With DFT-HSE06, we obtain for YTaN2O (space group Pmc2_1) a computed energy gap of 3.64 eV. Experimentally, YTaN2O (alloy, Pnma) has a band gap of 2.1 eV (diffuse reflectance). With HSE12, we obtain for the (100) surface of SrBe2N2 (strontium beryllium nitride) (space group I4/mcm) (film thickness 11.2 Å) (remark: doubtful: it includes the strain energy of another functional's geometry) a surface energy σ of 2.27 J m-2. Calculations on RbKSc2As2O (space group I4mm) with DFT-r2SCAN yield an a of 4.372 Å, a cell parameter along the c axis of 17.56 Å, a ρ_calc of 3.765 g/cm³, an average nearest-neighbor distance of 2.640 Å and a shortest nearest-neighbor distance of 2.186 Å. With DFT-PBEsol, we obtain for the (100) surface of Ta-Pd compound TaPd8 (space group I4/mmm) (film thickness 16.5 Å) a workfunction of 4.82 eV. Calculations on lead selenide (space group P6_3/mmc) with DFT-HSE06 yield a computed energy gap of 0.15 eV. Measurements on PbSe (phase not stated) find a band gap of 0.27 eV (300 K, at L point). Calculations on a neutral Co vacancy in Mg2RuCoSb2 (space group C2/c) (24-atom cell, from the pure elements) with PET-OMat-S (machine-learned potential) yield a formation enthalpy of 0.24 eV. Calculations on a neutral Cl vacancy (4-fold site) in SrClBr (space group Pm) (24-atom cell) with N12 (remark: doubtful: the moment doesn't fit the electron count, so bands are partly filled on this k-mesh) yield a computed widest DOS gap near the Fermi level E_F of 3.671 eV and a computed E_LUMO − E_HOMO of 0.000 eV. Calculations on Ca3PClBr2 (space group P4/mmm) with GW (G0W0 from PBE) yield a computed energy gap of 3.46 eV.